According to SevenNet-l3i5 (machine-learned potential), orthorhombic cadmium monoantimonide (CdSb) (Pbca) has an average volume per atom of 30 A^3/atom. In experiments on it, the volume is 28.46 Å³/atom (diffraction).
According to DFT (LDA), the (010) orthorhombic ordered Zr₀.₅Ti₀.₅Si surface (Pmc2₁) (15.4 Å film) has a work function φ of 4.0 eV.